Q: What does r2SCAN meta-GGA give for Ti2TaNbCu8 (space group C2/m)?
A: The V/N is 13.2 A^3/atom.

Q: What does MS-B86bl give for Ir1 Mo1 Sr1 (space group P4/nmm, tetragonal)?
A: The V/N is 24.5 A^3/atom.

Experimentally, VSi2 (P6422) has a volume of 12.82 Å³/atom (diffraction).
Q: What does SevenNet-l3i5 (machine-learned potential) give for VSi2 (space group Fddd)?
A: The V/N is 12.7 A^3/atom.

Q: What does vdW-DF2 give for ScAgAlSn (space group Pmmm)?
A: The V/N is 21.5 A^3/atom.

Task: estimate the r2SCAN+D3(BJ) result for MgSnO3 (space group P21/m) (+1.5% biaxial strain in the (001) plane).
Answer: V/N 13.8 A^3/atom

Task: estimate the r2SCAN meta-GGA result for Al1 La1 Si1 (space group P-6m2, hexagonal).
Answer: V/N 23.1 A^3/atom

Task: estimate the r2SCAN meta-GGA result for Al3 As2 Ga1 P2 (space group Amm2, orthorhombic).
Answer: V/N 21.6 A^3/atom

Q: What does HSE06 hybrid DFT give for Ag2 Ca1 S2 (space group P-3m1, trigonal)?
A: The V/N is 20.9 A^3/atom.

As measured, unstrained ZnWO4 (P2/c) has a volume of 11.07 Å³/atom (293 K, diffraction).
Task: estimate the DFT-LDA result for wolframite-type ZnWO4 (uniaxial strain ∥ [010]: -1%).
Answer: V/N 10.6 A^3/atom

Task: estimate the HSE06 hybrid DFT result for Hf1 In1 Sc2 (space group P4/mmm, tetragonal).
Answer: V/N 22.9 A^3/atom

Task: estimate the HSE06 hybrid DFT result for Ir2 Mo1 Ti3 (space group Cmmm, orthorhombic) ((001) in-plane biaxial strain of +0.5%).
Answer: V/N 14.9 A^3/atom

Task: estimate the vdW-DF3-opt1 result for Ta3 W2 Zr1 (space group P4/mmm, tetragonal).
Answer: V/N 17.7 A^3/atom